* monoclinic Na$_{2}$NbO$_{2}$(AsO$_{4}$) in C2/c: HSE06 calculated band gap 5.0 eV
* orthorhombic Si$_{2}$ON$_{2}$ (disilicon dinitride oxide) in Cmc2$_{1}$: PBEsol calculated band gap 4.9 eV
* monoclinic ordered Mg$_{0.5}$Zn$_{0.5}$Sn$_{0.5}$Ge$_{0.5}$N$_{2}$ in Pc: HSE06 calculated band gap 2.6 eV
* monoclinic Ca$_{3}$In$_{4}$Ga$_{2}$As$_{6}$ in C2/m: HSE06 calculated band gap 0.3 eV
* Be3Ga2Hf3O12 in Ia-3d: HSE06 calculated band gap 5.1 eV
* Bi3InS6 in Ia-3: HSE06 calculated band gap 2.0 eV
* orthorhombic (NH$_{4}$)$_{2}$InCl$_{5}$·H$_{2}$O in Pnma: HSE06 calculated band gap 4.8 eV
* orthorhombic CoTe$_{2}$ (cobalt ditelluride) in Pbcn: r²SCAN calculated band gap 0.0 eV; vs experiment: CoTe2 (Pnnm): band gap 0 eV (a metal, no gap)
* BiCu7Sc6O14 in R-3: HSE06 calculated band gap 3.6 eV
* triclinic Ba$_{5}$In$_{3}$HfTa$_{3}$O$_{18}$ in P1: G0W0 with spin-orbit coupling calculated band gap 4.7 eV
* YInO3 in Pnma: G0W0 with spin-orbit coupling calculated band gap 4.7 eV; vs experiment: YInO3 (P63cm): band gap 3.8 eV (powder, diffuse reflectance edge)
* tetragonal SrAl$_{2}$ThO$_{6}$ in I4/mmm: DD-RSH-CAM with spin-orbit coupling calculated band gap 7.1 eV
* monoclinic MgGa$_{2}$Te$_{4}$ in Pc: HSE06 calculated band gap 2.1 eV
* tetragonal K$_{4}$Au$_{2}$Se in I4/mmm: HSE06 calculated band gap 1.5 eV
* monoclinic LiCa$_{3}$GaAs$_{2}$S$_{2}$ in P2/m: HSE06 calculated band gap 1.3 eV
* LiGa2Al3O8 in P4332: HSE06 calculated band gap 5.9 eV
* orthorhombic ZnBeO$_{2}$ in Pna2$_{1}$: r²SCAN calculated band gap 3.5 eV
* cubic CuZn$_{6}$AlSe$_{8}$ in F$\bar{4}$3m: HSE06 calculated band gap 1.7 eV
* orthorhombic La$_{3}$NbO$_{7}$ in Cmcm: HSE06 calculated band gap 4.5 eV; vs experiment: La3NbO7 (phase not stated): band gap 3.9 eV (powder)
* rock-salt magnesium selenide: DD-r2SCANH with spin-orbit coupling calculated band gap 3.2 eV; vs experiment: MgSe (zincblende, F-43m): band gap 4.0 eV
* triclinic KNaSbAsF$_{10}$ in P1: HSE06 calculated band gap 5.0 eV
* monoclinic HgNb$_{7}$S$_{16}$ in P2/c: r2SCAN+rVV10 calculated band gap 0.0 eV
* triclinic Lu$_{15}$W$_{8}$MoO$_{48}$ in P1: HSEsol calculated band gap 1.9 eV
* trigonal MgPdBr$_{6}$ in P$\bar{3}$1c: r²SCAN calculated band gap 1.3 eV